Simulation summary

orthorhombic silicon(IV) sulfide in Ibam / r2SCAN+D3(BJ) / volume 24.1 Å³/atom; vs lab value: volume = 24.96 Å³/atom (diffraction)
tetragonal barium metatitanate / rigid-ion Morse (force field) (remark: doubtful) / lowest optical phonon at the zone centre (negative if imaginary) 191.6 cm⁻¹
WB4 (tungsten tetraboride) in Immm, (001) biaxial strain, ε = +1.5% / PBEsol / lattice constant a 3.002 Å / lattice constant b 5.026 Å / lattice constant c 5.754 Å / density 8.688 g/cm³ / mean distance to the nearest neighbour 1.870 Å / shortest distance from B to its first shell of neighbours 1.786 Å; vs lab value: unstrained WB4 (P63/mmc): density = 10.158 g/cm³
PbSnO3 in Amm2, +2.25% biaxial strain in the (010) plane / PET-MAD-S 1.6 (machine-learned potential) / energy relative to the unstrained cell 10.72 meV/atom / mean in-plane stress, positive in tension 5.277 GPa
GeSiO4 in Cmmm, under +4.5% shear between [001] and [010] / r2SCAN / static permittivity 12.0
HgTe in F-43m, +2.4% uniaxial strain along [001] / PBEsol / energy relative to the unstrained cell 1.333 meV/atom / uniaxial stress, positive in tension 0.558 GPa
Ag5CuSn2 in Pmm2, uniaxial [100] strain of -1.5% / PBEsol / calculated band gap 0.00 eV
ZnSnO2 in P4/nmm / SCAN / calculated smallest direct gap 1.697 eV
CoInSn2 in P-6m2 / MACE-MPA-0 (machine-learned potential) / volume 22.4 Å³/atom
Sr3ZrTi2O9 in P4/mmm, +3% biaxial strain in the (001) plane / PBE / lattice constant a 4.160 Å / lattice constant c 11.84 Å / density 4.812 g/cm³ / mean distance to the nearest neighbour 2.167 Å / shortest distance from O to its first shell of neighbours 1.900 Å / longest distance from O to its first shell of neighbours 2.097 Å
WSSe, sheet, -1.5% biaxial strain in its plane / MACE-MPA-0 (machine-learned potential) / lowest optical phonon at the zone centre (negative if imaginary) 178.1 cm⁻¹
WMoN2 in Pmc21, (100) biaxial strain, ε = +3% / PBEsol / volume 10.3 Å³/atom